With mBEEF, we obtain for Cr$_5$Mo$_3$ [No. 123] a volume of 12.7 Å3/atom.
Calculations on gray arsenic [No. 166] with r²SCAN+rVV10 yield a volume of 21.8 Å3/atom. Experimentally, As (R-3m) has a volume of 21.52 Å³/atom (299 K, diffraction).
Calculations on Na2ZnSnSeS3 [Cm] with r2SCAN yield a volume of 25.6 Å3/atom.
Calculations on Cs2PbZn2Se3S [Cm] with r2SCAN yield a volume of 30.2 Å3/atom.
Calculations on Y2NiZnSi2 [Pmm2] (at 2.5 GPa) with HSEsol yield a volume of 18.1 Å3/atom.
Calculations on Pd$_5$MgAs [No. 123] with r²SCAN-L yield a volume of 16.1 Å3/atom.
With r2SCAN, we obtain for Ta3NbCr2 [P4/mmm] a volume of 15.8 Å3/atom.
Calculations on Heusler AlRu$_2$Nb (uniaxial [111] strain of +1.5%) with HISS yield a volume of 14.3 Å3/atom. Measurements on unstrained AlRu2Nb (Fm-3m) find a volume of 14.43 Å³/atom (diffraction).
With LAK, we obtain for CdK$_4$As$_2$ [No. 166] (4 GPa) a volume of 33.0 Å3/atom. In experiments on CdK4As2 (R-3m) at ambient pressure, the volume is 38.42 Å³/atom (diffraction).
With PBEsol+U, we obtain for Zn2Hg2SSe2Te [Pmm2] a volume of 25.4 Å3/atom.
Calculations on SnCs$_2$Cl$_5$I [No. 107] with PBEsol yield a volume of 33.5 Å3/atom.
With r2SCAN, we obtain for TiHfNiAu [P4mm] a volume of 16.3 Å3/atom.
Calculations on BaMg2Cu2 [I4/mmm] with PET-OMat-S (machine-learned potential) yield a volume of 23.9 Å3/atom.
Calculations on PbLi$_2$GeS$_4$ [No. 121] with HSE06 yield a volume of 20.9 Å3/atom.
With HSE06, we obtain for Mg$_5$CaAs$_4$ [No. 164] (biaxially strained by -1.5% in the (10$\bar{1}$0) plane) a volume of 21.9 Å3/atom.
Calculations on NiCr [No. 123] with SOGGA11 yield a volume of 11.8 Å3/atom.